DFT results

| crystal | space group | system | observed | functional | remark | highest zone-center phonon [cm-1] |
|---|---|---|---|---|---|---|
| AlPd2 | I4/mmm | - | - | HISS | without LO-TO splitting | 310 |
| TaCuGe2 | P4/nmm | - | - | DFT-HSE06 | without LO-TO splitting | 246 |
| CuTl₃P₂Te₂ | P-4m2, tetragonal | in the unit cell of CuIn₃P₂Te₂ | - | PET-OMat-S+D3(BJ) (machine-learned potential) | without LO-TO splitting | 294 |
| VP4 | C2/c | -1.6% biaxial strain in the (100) plane | - | PET-OMat-S (machine-learned potential) | without LO-TO splitting | 476 |
| TiIrAl₅ | P4/mmm, tetragonal | - | - | PET-OMat-S (machine-learned potential) | without LO-TO splitting | 362 |
| Mo₂GaC MAX phase | P6₃/mmc, hexagonal | uniaxial [1-100] strain of +1% | - | DFT-r2SCAN | without LO-TO splitting | 604 |
| ordered In₀.₆Al₀.₄P₀.₆As₀.₄ | Imm2, orthorhombic | +1% equibiaxial strain in (001) | - | GFN1-xTB (tight binding) | without LO-TO splitting | 388 |
| NaAgLiSb | P6₃mc, hexagonal | +1% equibiaxial strain in (0001) | - | DFT-PBEsol | without LO-TO splitting | 319 |
| RbAgSe | P4/nmm | - | - | DFT-PBEsol | without LO-TO splitting | 138 |
| Ti₆CN₅ | P-3m1, trigonal | - | - | DFT-HSE06 | without LO-TO splitting | 697 |
| lithium azide | R-3m, rhombohedral | - | LiN3 (C2/m): highest zone-centre phonon 2092 cm⁻¹ (infrared-active asymmetric azide stretch) | PET-MAD-S 1.6 (machine-learned potential) | without LO-TO splitting | 2223 |
| NbFeCoSi | F-43m, cubic | - | - | BEEF-vdW | without LO-TO splitting | 288 |
| cadmium silicon arsenide | P-4m2, tetragonal | - | - | DFT-r2SCAN | without LO-TO splitting | 422 |
| rutile-type ZrO2 | P42/mnm | at 8 GPa | ZrO2 (monoclinic, P21/c) at ambient pressure: highest zone-centre phonon 757 cm⁻¹ (highest Raman-active mode, Raman spectroscopy) | rigid-ion Morse (force field) | without LO-TO splitting | 980 |
| ordered Ga₀.₂₅Al₀.₇₅As₀.₇₅Sb₀.₂₅ | P3m1, trigonal | +2.4% equibiaxial strain in (0001) | - | DFT-PBEsol | without LO-TO splitting | 353 |
| LaCuS2 | P3m1 | at 3 GPa | - | r2SCAN+D3(BJ) | without LO-TO splitting | 350 |
| RhPt2Ga2 | P-3m1 | - | - | SevenNet-l3i5 (machine-learned potential) | without LO-TO splitting | 210 |
| magnesium gallium selenide | R-3m, rhombohedral | - | - | vdW-DF3-opt2 | without LO-TO splitting | 310 |
| ordered Sc₀.₅Al₀.₅N | R3m, rhombohedral | uniaxial [0001] strain of +3% | - | DFT-PBEsol | without LO-TO splitting | 660 |
| Ta2TiAl9 | Fmmm | - | - | DFT-PBEsol | without LO-TO splitting | 382 |
| AuAs | P4/nmm | - | - | r2SCAN+rVV10 | without LO-TO splitting | 164 |
| SnPbGe₂ | Pmc2₁, orthorhombic | - | - | DFT-PBEsol | without LO-TO splitting | 220 |
| TiSn2O6 | P-31m | - | - | DFT-PBEsol | without LO-TO splitting | 697 |
| Cs₂SnHgI₆ | R-3, rhombohedral | - | - | DFT (LDA) | doubtful; without LO-TO splitting | 120 |
| CuAgCdSnSe₄ | I-4, tetragonal | - | - | PET-OMat-S (machine-learned potential) | without LO-TO splitting | 209 |
| Pb2HfTiO6 | Imm2 | - | - | SevenNet-l3i5+D3(BJ) (machine-learned potential) | without LO-TO splitting | 771 |
| Ca2PtSe | R-3m | - | - | DFT-PBEsol | without LO-TO splitting | 252 |
| Cu₂Bi₂O₂SSe | P4mm, tetragonal | uniaxial [001] strain of -2.4% | - | HSE06+D3(BJ) | without LO-TO splitting | 459 |
| TiTaWCu | F-43m, cubic | - | - | PET-MAD-S 1.6 (machine-learned potential) | without LO-TO splitting | 246 |
| Ba₃Sr₃As₂PBr₃ | Cm, monoclinic | +3.6% equibiaxial strain in (010) | - | DFT-r2SCAN | without LO-TO splitting | 213 |
| W2MoSi6 | Fmmm | - | - | PET-OMAD-S (machine-learned potential) | without LO-TO splitting | 422 |
| VMo₆ | R-3m, rhombohedral | - | - | DFT-PBEsol | without LO-TO splitting | 262 |